{"compound": "2H-NbS2", "space_group": "P6_3/mmc", "method": "r²SCAN+rVV10", "B0 [GPa]": 51, "observed": "NbS2 (3-layer polytype, R3m): bulk modulus = 57 GPa (powder X-ray diffraction in a diamond anvil cell to 14 GPa)"}
{"compound": "Pt4Cu", "space_group": "I4/m", "method": "r2SCAN", "B0 [GPa]": 250}
{"compound": "Bi2Ir2O7", "space_group": "Fd-3m", "method": "r2SCAN", "B0 [GPa]": 205}
{"compound": "La2NiIrO6", "space_group": "P21/c", "method": "r²SCAN+U", "B0 [GPa]": 172}
{"compound": "Hf36SnSi17C18", "space_group": "P-6m2", "method": "PBEsol", "B0 [GPa]": 173}
{"compound": "Sc5Pt2Sb", "space_group": "I4/mcm", "method": "PBEsol", "B0 [GPa]": 89}
{"compound": "Ca2(O2)F2", "space_group": "Cmce", "method": "r2SCAN", "B0 [GPa]": 99}
{"compound": "MgBe2Te3", "space_group": "Cc", "method": "r²SCAN+rVV10", "B0 [GPa]": 52}
{"compound": "Sc10In3Te3", "space_group": "P-62m", "method": "PBEsol", "B0 [GPa]": 75}
{"compound": "IrS4", "space_group": "P21/m", "method": "r²SCAN+rVV10", "B0 [GPa]": 42}
{"compound": "Ca2Ga3", "space_group": "Immm", "method": "r2SCAN", "B0 [GPa]": 48}
{"compound": "Gd2VO4(AsO4)", "space_group": "I-4m2", "method": "r2SCAN", "B0 [GPa]": 134}
{"compound": "Sm8RhPd7Sb16", "space_group": "I-4m2", "method": "PBEsol", "B0 [GPa]": 78}
{"compound": "baddeleyite (ZrO2)", "method": "r2SCAN", "B0 [GPa]": 190, "observed": "bulk modulus = 187 GPa (single crystal, average of single-crystal elastic constants from Brillouin scattering)"}
{"compound": "Sc6ZnTe2", "space_group": "P-62m", "method": "r2SCAN", "B0 [GPa]": 74}
{"compound": "GdCuS2", "space_group": "P21/c", "method": "r2SCAN", "B0 [GPa]": 84}